DFT results

## FeNiB2(010) surface (Pmc21, no. 26), 11.7 Å thick
GGA-PBEsol results
work function Φ: 5.2 eV

## AsSbSTe2, V_{Sb}^× in a sheet, in-plane strain ε_xx = ε_yy = +1.6%, 35 atoms per cell
GGA-PBE results
remark: doubtful
work function Φ: 5.8 eV

## Ta2Ga3, slab model of the (100) surface, roughly 10 Å in thickness, a {310} face of the cubic parent, outermost gallium substituted with zinc
GGA-PBE results
work function Φ: 4.1 eV

## Si2CGe(11-20) surface (R3m, no. 160), 6.9 Å thick
GGA-PBE results
work function Φ: 4.5 eV

## NiAs-type PtBi(11-20) surface, 4.4 Å thick
r²SCAN results
work function Φ: 3.6 eV

## InSbTe3 (R3m), sheet, 3 layers
DFT-LDA results
remark: doubtful
work function Φ: 4.6 eV

## CrB-type ZrSi(010) surface, 19.9 Å thick
GGA-PBE results
work function Φ: 3.2 eV

## Y4AgHg2In(11-20) surface (R-3m, no. 166), 5.2 Å thick
DFT-LDA results
work function Φ: 3.1 eV

## HfMoSi(001) surface (Pnma, no. 62), 16.3 Å thick
GGA-PBEsol results
work function Φ: 4.3 eV

## Ti3CN2 (Immm), (001) surface, 4.5 Å film
GGA-PBE results
work function Φ: 3.2 eV

## 2H graphite (C), nanosheet, 1L
vdW-DF-cx results
work function Φ: 4.3 eV
measured: C (graphene, P63/mmc): work function = 4.5 eV (monolayer, UPS)

## CoFe(001) surface (Imma, no. 74), 4.0 Å thick
r²SCAN results
work function Φ: 4.8 eV

## CaSb2 (Cmcm), (100) surface, 6.8 Å film
GGA-PBEsol results
work function Φ: 3.7 eV

## WMoGe2Si2(110) surface (P4mm, no. 99), 9.3 Å thick
GGA-PBE results
work function Φ: 4.3 eV

## NiS, slab model of the (001) surface, thickness t ≈ 14 Å
DFT-LDA results
work function Φ: 5.4 eV

## InSn(010) surface (C2/m, no. 12), 8.5 Å thick
GGA-PBE results
work function Φ: 3.8 eV

## WGeSi(110) surface (I4mm, no. 107), 4.6 Å thick
GGA-PBE results
work function Φ: 4.5 eV

## WMoTe2S2, nanosheet
GGA-PBE results
work function Φ: 4.8 eV

## HfTaC2(110) surface (P4/mmm, no. 123), 9.1 Å thick
BLYP results
work function Φ: 2.9 eV

## Zn, (10-10) film, about 11 Å thick, with Mg for the outermost Zn
GGA-PBEsol results
work function Φ: 3.8 eV

## W2MoSi6(001) surface (C2/m, no. 12), 17.9 Å thick
AM05 results
work function Φ: 4.0 eV

## HfVN2(11-20) surface (P-6m2, no. 187), 7.3 Å thick
GGA-PBE results
work function Φ: 3.8 eV

## Ru2PtNi(11-20) surface (P3m1, no. 156), 5.4 Å thick
DFT-LDA results
work function Φ: 4.7 eV

## SnCuO2 (P4mm, no. 99), nanosheet, 1L
PBE+D3(BJ) results
work function Φ: 5.1 eV